## trigonal NaCaLaF6 [P3], -3% biaxial strain in the (0001) plane, other dimensions held
AM05 results
calculated VBM–CBM gap: 6.87 eV

## tetragonal FeBe3 [P4/mmm], +1.6% uniaxial strain along [110]
HSE results
remark: not the ground state; doubtful: it relaxed to a cell whose proportions differ from the given one's by over 8%
calculated VBM–CBM gap: 0.00 eV

## orthorhombic In4GaP4As [Imm2], on the lattice of In4GaP4Sb
r²SCAN results
calculated VBM–CBM gap: 0.62 eV

## trigonal AlB2P3 [P3m1], at 4 GPa
HSE results
calculated VBM–CBM gap: 0.63 eV

## monoclinic Cu2CdSiSTe2Se [Cm], +1.2% shear strain between [100] and [010]
DD-r²SCANH results
calculated VBM–CBM gap: 1.31 eV

## tetragonal LaCo2Ga2B [P4/mmm], +3.38% shear strain between [100] and [001]
HSE results
calculated VBM–CBM gap: 0.00 eV

## Hg4SeTe3 [P3m1]
WC results
calculated VBM–CBM gap: 0.00 eV

## zinc blende Si0.5Ge0.5 [F-43m]
r²SCAN results
calculated VBM–CBM gap: 0.77 eV
expt.: Si0.5Ge0.5 (alloy, amorphous): optical gap 1.45 eV (film, hydrogenated a-Si,Ge:H, about 50 at.% Ge, glow discharge, Tauc plot)

## MgLaAg2Cu2 [P-3m1]
r²SCAN results
calculated VBM–CBM gap: 0.00 eV

## Sr2CoPdN [P4/mmm]
r²SCAN results
calculated VBM–CBM gap: 0.00 eV

## hexagonal diamond (carbon)
HSEsol results
calculated VBM–CBM gap: 4.30 eV
expt.: C (phase not stated): band gap 5.4 eV

## gahnite (zinc aluminate), -0.5% biaxial strain in the (001) plane
DD-PBE0 results
calculated VBM–CBM gap: 7.18 eV

## Cd2Hg2ZnSe5 [R3m]
SCAN+rVV10 results
calculated VBM–CBM gap: 0.00 eV

## BeCu2SnTe4 [I-4]
HISS results
calculated VBM–CBM gap: 1.28 eV

## tetragonal Sc2VZnN [P4/mmm]
HSE results
calculated VBM–CBM gap: 0.00 eV

## tetragonal In2GaP2As [I-4m2], +3% biaxial strain in the (001) plane, other dimensions held
r²SCAN50 results
calculated VBM–CBM gap: 2.87 eV

## 2H-niobium diselenide, +3% biaxial strain in the (0001) plane
HSE06+D3(BJ) results
calculated VBM–CBM gap: 0.00 eV
expt.: unstrained NbSe2 (2H, P63/mmc): band gap 0 eV (a metal, no gap)

## Rb3TaSeTe3 [R3m]
DSH results
calculated VBM–CBM gap: 2.99 eV

## tetragonal digallium pentatelluride [I4/m]
TASK results
calculated VBM–CBM gap: 1.74 eV
expt.: Ga2Te5 (I4/m): smallest direct gap 1.36 eV (film, optical absorption corrected for scattering)

## trigonal NbPt2S3Se3 [P3m1]
DFT-LDA results
calculated VBM–CBM gap: 0.00 eV

## Cd2AsI [I-42d], at 2 GPa
HSE results
calculated VBM–CBM gap: 1.56 eV

## Li3Sb [Fm-3m]
MVS results
calculated VBM–CBM gap: 1.77 eV
expt.: band gap 1.25 eV (β)

## trigonal TiRe3S6Te2 [P3m1]
r²SCAN+D3(BJ)+SOC results
calculated VBM–CBM gap: 0.00 eV

## rhombohedral ordered W0.5Mo0.5O3 [R3m], at 8 GPa
HSE results
calculated VBM–CBM gap: 3.26 eV

## rhombohedral SrZn2TeO6 [R-3]
HSE results
calculated VBM–CBM gap: 4.32 eV

## monoclinic Sr2CaAu3Si6 [C2/m], on the lattice of Sr2CaPd3Si6
optB86b-vdW results
calculated VBM–CBM gap: 0.00 eV

## rhombohedral PbHg4SeTe4 [R3m], on the lattice of CdHg4SeTe4
DFT-LDA results
calculated VBM–CBM gap: 0.00 eV

## MAX-phase Ti2CGe
HSE results
calculated VBM–CBM gap: 0.00 eV
expt.: band gap 0 eV (a metal, no gap)

## In2AlP3 [Imm2]
PBEsol+D3(BJ) results
calculated VBM–CBM gap: 1.21 eV

## rhombohedral nickel(II) oxide [R-3m]
MS0 results
calculated VBM–CBM gap: 2.65 eV
expt.: band gap 4.0 eV (powder, O K-edge x-ray emission and absorption)

## trigonal ordered Zn0.625Hg0.375S [P3m1]
HSE results
calculated VBM–CBM gap: 1.35 eV

## orthorhombic barium zirconium sulfide [Cmmm]
r²SCAN+D3(BJ) results
calculated VBM–CBM gap: 0.93 eV
expt.: BaZrS3 (Pnma): band gap 1.88 eV (powder, diffuse reflectance)